{"compound": "NaCr11O17", "space_group": "R3m", "method": "PBE+U", "V/N [A^3/atom]": 12.9}
{"compound": "TaVO5", "space_group": "I4mm", "method": "DFT-PBEsol", "V/N [A^3/atom]": 16.9, "measured": "TaVO5 (Pnma): volume = 16.19 Å³/atom (diffraction)"}
{"compound": "SrSn2Sb2", "space_group": "P-3m1", "method": "DFT-PBE", "V/N [A^3/atom]": 34.5}
{"compound": "GST-124 (GeSb2Te4)", "space_group": "I-4m2", "method": "rev-vdW-DF2", "V/N [A^3/atom]": 33.0}
{"compound": "ordered Ge0.375Si0.625", "space_group": "Cm", "system": "-1.5% uniaxial strain along [100]", "method": "PET-OMat-S (machine-learned potential)", "V/N [A^3/atom]": 21.3}
{"compound": "Ge3As4", "space_group": "P-43m", "method": "PET-OMat-S (machine-learned potential)", "V/N [A^3/atom]": 24.2}
{"compound": "NiCuAl2", "space_group": "P4/mmm", "method": "revPBE", "V/N [A^3/atom]": 12.9}
{"compound": "Al4P3As", "space_group": "P-4m2", "system": "+2.25% biaxial strain in the (001) plane", "method": "DFT-PBE", "V/N [A^3/atom]": 22.0}
{"compound": "CaCu5-type YCo5", "system": "-1.5% uniaxial strain along [0001]", "method": "DFT-PBEsol", "V/N [A^3/atom]": 13.0, "measured": "unstrained YCo5 (P6/mmm): volume = 14.06 Å³/atom (diffraction)"}
{"compound": "ordered Ta0.5Nb0.5P", "space_group": "Imm2", "method": "DFT (r2SCAN)", "V/N [A^3/atom]": 15.9}
{"compound": "Zr2CN", "space_group": "R-3m", "system": "+1% biaxial strain in the (0001) plane", "method": "DFT-PBEsol", "V/N [A^3/atom]": 12.5}
{"compound": "Pd7Ga3", "space_group": "C2/m", "method": "DFT-PBE", "V/N [A^3/atom]": 15.1}
{"compound": "In3GaAl2N6", "space_group": "Cm", "system": "-2.4% biaxial strain in the (001) plane", "method": "DFT-PBEsol", "V/N [A^3/atom]": 12.6}
{"compound": "Ti5Sn3", "space_group": "P63/mcm", "system": "-1.2% biaxial strain in the (0001) plane", "method": "DFT-PBE", "V/N [A^3/atom]": 18.9, "measured": "unstrained Ti5Sn3 (P63/mcm): volume = 19.13 Å³/atom (diffraction)"}
{"compound": "ordered Si0.5Ge0.5C2As4", "space_group": "P-43m", "method": "DFT-PBE", "V/N [A^3/atom]": 74.1}
{"compound": "ZrV", "space_group": "Cmmm", "method": "vdW-DF-cx", "remark": "not the ground state", "V/N [A^3/atom]": 17.5}